Simulation summary

With r²SCAN+rVV10, we obtain for silicon dicarbide [Pbam, No. 55] a min ω_opt(Γ) of 68 cm-1 and a highest Γ-point phonon frequency without LO–TO splitting of 1353 cm-1.
Calculations on BaZn4Se5 [P-4m2, No. 115] with r²SCAN+rVV10 yield a ρ_calc of 5.49 g cm⁻³, a decomposition energy (negative if stable) of 42 meV/atom and a cohesion energy of 3.35 eV atom⁻¹.
With DFT (r2SCAN), we obtain for the BePdSe2(101) surface [P-4m2, No. 115] (remark: may be polar) a surface energy of 0.7 J/m2.
With r²SCAN+rVV10, we obtain for the K2Ge2Se3(31-3) surface [C2/m, No. 12] a surface energy of 0.3 J/m2.
With DFT (r2SCAN), we obtain for the Os8Al4Ge3Si6(21-1) surface [C2/c, No. 15] a surface energy of 2.2 J/m2.
With DFT (r2SCAN), we obtain for ScHf2N2 [Immm, No. 71] a ρ_calc of 10.17 g cm⁻³, a decomposition energy (negative if stable) of 128 meV/atom, a cohesion energy of 6.86 eV atom⁻¹ and a density of states at the Fermi energy of 0.46 per eV per atom.
With DFT (r2SCAN), we obtain for LiCaFeAs2 [Cccm, No. 66] an enthalpy of formation of -0.8 eV atom⁻¹.
With DFT (r2SCAN), we obtain for Ta3Nb3Ga2 [R32] a shear modulus μ of 38 GPa and an elastic modulus of 107 GPa.
Calculations on CuZn2GaTe4 [I-42m, No. 121] (temperature: 300) with Boltzmann equation in PET-MAD, on a structure that the potential relaxed and DFT didn't yield a ratio of coherences' conductivity κ_C to total lattice thermal conductivity at 300 K (Boltzmann equation, machine-learned force field) of 0.76 %, a four-phonon scattering fraction for heat-carrying phonons at 300 K (BTE, MLIP) of 16.1 %, a phonon mean free path at which the normalized cumulative κ_L reaches 0.5 (BTE with an MLFF, T = 300 K) of 186.6 nm, a 300 K lattice thermal conductivity (LTC) along a from the Peierls–Boltzmann equation using a machine-learned potential of 12.85 W/(m·K), a phononic thermal conductivity κ_ph parallel to the crystallographic b axis at 300 K from the BTE with a machine learning potential (MLP) of 12.85 W/(m·K) and a c-axis phonon thermal conductivity κ_ph at T = 300 K (Boltzmann transport equation, MLFF) of 12.99 W/(m·K).
Calculations on ZnBeTe2 [Pna21] with G0W0 from r²SCAN (with r²SCAN's spin-orbit coupling added) yield a theoretical smallest direct gap from G0W0 with spin-orbit coupling of 2.94 eV and a theoretical minimum direct gap minus fundamental gap from G0W0 with spin-orbit coupling of 0.00 eV.
Calculations on Cs5Tl3Ni8Cr12O48 [R3] (temperature: 300) with Boltzmann equation in r²SCAN+U (remark: without scattering by spins) yield an average lattice thermal conductivity at 300 K from the Boltzmann transport equation with r2SCAN+U of 0.68 W/(m·K), a κ_lat along the lowest-conductivity axis (T = 300 K, BTE, r²SCAN+U) of 0.66 W/(m·K) and a lattice thermal conductivity anisotropy κ_max/κ_min at 300 K (r2SCAN+U, BTE) of 1.03.
With r²SCAN+U, we obtain for Ag2NiV2O7 [C2/c, No. 15] an atomic volume of 13 Å³/atom.
Calculations on MgRu3B4 [P6_3/m, No. 176] with hybrid DFT (HSE06) yield a theoretical VBM–CBM gap of 0.0 eV.
With DFT (r2SCAN), we obtain for MgPd [P4/mmm, No. 123] a ρ_calc of 6.94 g cm⁻³, a decomposition energy (negative if stable) of -79 meV/atom, a cohesion energy of 3.63 eV atom⁻¹ and a density of states at the Fermi energy of 0.35 per eV per atom.
With r²SCAN+U, we obtain for Ni2PtO4 [Cmmm, No. 65] an enthalpy of formation of -1.0 eV atom⁻¹.
Calculations on BaAgAlAs2 [Cccm, No. 66] with hybrid DFT (HSE06) yield a HSE06 maximum zone-center phonon frequency without the non-analytical term correction of 371 cm-1, a HSE06 integrated intensity of the strongest infrared band of 531 km/mol per formula unit, a total IR intensity per unit volume (HSE06) of 13.08 km/mol per Å³, a strongest IR line intensity normalized to the sum of all IR intensities, calculated with HSE06 of 33 % and a frequency ω of the mode with the highest IR intensity at the HSE06 level of 256 cm-1.
With Boltzmann equation in PET-MAD, on a structure that the potential relaxed and DFT didn't, we obtain for Li2NiO2 [Immm] (temperature: 300) a ratio of coherences' conductivity κ_C to total lattice thermal conductivity at 300 K (Boltzmann equation, machine-learned force field) of 0.86 %, a four-phonon scattering fraction for heat-carrying phonons at 300 K (BTE, MLIP) of 8.2 %, a phonon mean free path at which the normalized cumulative κ_L reaches 0.5 (BTE with an MLFF, T = 300 K) of 38.1 nm, a 300 K lattice thermal conductivity (LTC) along a from the Peierls–Boltzmann equation using a machine-learned potential of 14.44 W/(m·K), a phononic thermal conductivity κ_ph parallel to the crystallographic b axis at 300 K from the BTE with a machine learning potential (MLP) of 50.65 W/(m·K) and a c-axis phonon thermal conductivity κ_ph at T = 300 K (Boltzmann transport equation, MLFF) of 18.93 W/(m·K).
Calculations on the Cu3Al4Si4(170) surface [Ibam, No. 72] with DFT-PBEsol yield a surface energy of 1.1 J/m2.
Calculations on the RaAg(150) surface [Cmcm, No. 63] with DFT (r2SCAN) yield a surface energy of 0.4 J/m2.
With r²SCAN+rVV10, we obtain for Ba6HfTe4S6 [P-3, No. 147] an enthalpy of formation of -2.0 eV atom⁻¹.
Calculations on ScVB4 [P6/mmm, No. 191] with DFT (r2SCAN) yield a net magnetic moment μ of 0.0 μB/atom.
With DFT-PBEsol, we obtain for L21 ScPt2In a ρ_calc of 13.27 g cm⁻³, a decomposition energy (negative if stable) of 20 meV/atom and a density of states at the Fermi energy of 0.45 per eV per atom.
In the lab, W0.5Mo0.5S2 (alloy, P63/mmc) shows a band gap of 1.4 eV (photoluminescence at ambient conditions). Calculations on ordered W0.5Mo0.5S2 [P-6m2, No. 187] with HSE06+D3 yield a theoretical VBM–CBM gap of 1.3 eV.
With phonons alone in PBEsol, at 300 K, we obtain for NaCa2Ga2N2F [I4/mmm, No. 139] an electron mean free path at 300 K of 20.1 nm.